* Sc4GaC2Bi [P-6m2], neutral Bi vacancy, 32-atom cell, from the pure elements: HSE06 (remark: doubtful: it includes the strain energy of another functional's geometry) formation energy E$_f$ 1.32 eV
* Ga2PAs [P4/mmm]: HSE06 theoretical bandgap energy 0.00 eV [experiment: GaP0.5As0.5 (alloy, F-43m): band gap = 2.05 eV]
* CHfN$_3$Zr$_3$ [P4mm]: rev-vdW-DF2 near-Fermi-level density of states (DOS, window half-width ≈ 0.2 eV) 0.297 states/eV per atom
* Cu$_3$Pd$_2$Y$_2$ [C2/m], (110) slab, 7.7 Å thick film: TM work function Φ 3.29 eV
* Cu$_2$InSc$_2$ [P4/mbm], (100) slab, 10.7 Å thick film: HSE06 (remark: doubtful: it includes the strain energy of another functional's geometry) γ$_{surf}$ 1.52 J m⁻²
* Cr$_3$Fe [R$\bar{3}$m]: r2SCAN (remark: without LO-TO splitting) highest-frequency Γ mode without LO–TO splitting 351 cm⁻¹
* InMg$_2$Ru [P6$_3$/mmc]: HSE06 theoretical bandgap energy 0.00 eV
* Ni3Sn-type Pt$_3$U, (0001) slab, 7.4 Å thick film: LDA net magnetic moment μ 0.37 μB/atom
* Sn$_2$Ti$_5$ [C2/m], substitutional scandium on the titanium site (site 1 of 3), 1 out of 20: MACE-MPA-0 (machine-learned potential) substitution energy 0.10 eV
* AgGa$_2$LaRh [P4/nmm], (100) slab, 4.3 Å thick film: r2SCAN near-Fermi-level density of states (DOS, window half-width ≈ 0.2 eV) 0.478 states/eV per atom
* 15R-zinc(II) sulfide [R3m], (11$\bar{2}$0) slab, 7.6 Å thick film: LDA ionisation energy 6.19 eV [experiment: ZnS (phase not stated): ionisation energy = 7.5 eV]
* Cd$_5$SeTe$_4$ [Imm2]: HISS effective mass of electrons 0.11 m0
* Co3Pt5 [P4/mmm], (110) surface, 3.8 Å film: HSEsol theoretical bandgap energy 0.00 eV
* Sc$_2$SiTe [R$\bar{3}$m]: PET-MAD-S 1.6 (machine-learned potential) min. optical phonon freq. at Γ (imag. as negative) 132.9 cm⁻¹
* HfInMg$_2$ [P4/mmm], substitutional zirconium on the hafnium site, 1 out of 8: r2SCAN unit-cell parameter a 4.325 Å, c lattice constant 4.508 Å, mean distance between the dopant and its 12 nearest neighbours 3.108 Å, relative change in mean atomic volume 0.229 %
* CHfNZr [I$\bar{4}$m2]: PBEsol V/N 12.0 Å3/atom
* AlAs$_4$Ga$_4$Sb [R3m], neutral gallium vacancy (site 1 of 4), 30 atoms per supercell: LDA theoretical energy of the lowest unoccupied state relative to the highest occupied state 0.000 eV
* C$_2$MgMnO$_6$ [R$\bar{3}$], substitutional sulfur on the oxygen site, 1 out of 18: r2SCAN unit-cell parameter a 4.757 Å, c lattice constant 15.64 Å, average distance from the impurity site to its closest neighbour 1.702 Å, relative change in mean atomic volume 5.354 %
* Ga$_9$SrZn$_3$ [P$\bar{1}$], neutral gallium vacancy (next to 8 Ga, 2 Sr and 2 Zn), 26 atoms per supercell: SOGGA near-Fermi-level density of states (DOS, window half-width ≈ 0.4 eV) 0.360 states/eV per atom
* I$_4$Na$_2$Pb [Cmmm], substitutional gallium on the lead site, 1 out of 4: LDA (remark: doubtful: the moment doesn't fit the electron count, so bands are partly filled on this k-mesh) total magnetic moment per cell 0.772 Bohr magnetons, highest spin moment of any atom 0.238 Bohr magnetons
* NaNi$_{11}$Pt$_4$ [Ama2], far configuration: MGGAC near-Fermi-level density of states (DOS, window half-width ≈ 0.4 eV) 0.943 states/eV per atom, spin polarization ratio near the Fermi energy -69.89 %, total magnetic moment per cell 20.9 Bohr magnetons, highest spin moment of any atom 0.970 Bohr magnetons
* Co$_3$Fe$_2$Pd$_3$ [P3m1], (11$\bar{2}$0) slab, 6.6 Å thick film: PBEsol net magnetic moment μ 1.51 μB/atom
* C15 TaV$_2$ [Fd$\bar{3}$m], substitutional scandium on the tantalum site, 1 out of 8: optPBE-vdW near-Fermi-level density of states (DOS, window half-width ≈ 0.4 eV) 1.516 states/eV per atom
* Ag$_2$Cr$_2$S$_6$Si [C2/m], (010) slab, 5.1 Å thick film: HSE12 (remark: not the ground state) highest spin moment of any atom 3.092 Bohr magnetons
* TaIrCo4 [F-43m], neutral Co vacancy, 24-atom cell: PBEsol near-Fermi-level density of states (DOS, window half-width ≈ 0.4 eV) 1.277 states/eV per atom, spin polarization ratio near the Fermi energy -47.53 %, total magnetic moment per cell 20.47 Bohr magnetons, highest spin moment of any atom 1.417 Bohr magnetons
* C$_6$Cr$_{23}$ [Fm$\bar{3}$m], substitutional zirconium on the chromium site (12-fold site), 1 out of 23: PBEsol near-Fermi-level density of states (DOS, window half-width ≈ 0.4 eV) 0.875 states/eV per atom
* F$_6$InScSn [P3]: vdW-DF-C09 min. optical phonon freq. at Γ (imag. as negative) 69.71 cm⁻¹
* BiF$_6$Mo [R$\bar{3}$], neutral bismuth vacancy, 32-atom supercell, elemental reference states: HSE06 (remark: doubtful: it includes the strain energy of another functional's geometry) formation energy E$_f$ 2.07 eV
* BaNi$_2$Si [R$\bar{3}$m], (11$\bar{2}$0) slab, 12.0 Å thick film: HISS theoretical bandgap energy 0.00 eV
* AgBiSr [R$\bar{3}$m], (11$\bar{2}$0) slab, 10.0 Å thick film: r2SCAN near-Fermi-level density of states (DOS, window half-width ≈ 0.2 eV) 0.177 states/eV per atom
* La2ZnRhO6 [P21/c]: PBEsol V/N 12.2 Å3/atom [experiment: volume = 12.50 Å³/atom (diffraction)]
* GeSi$_5$ [P2/c], (001) slab, 4.1 Å film with H-terminated surfaces: SG4 ionisation energy 5.56 eV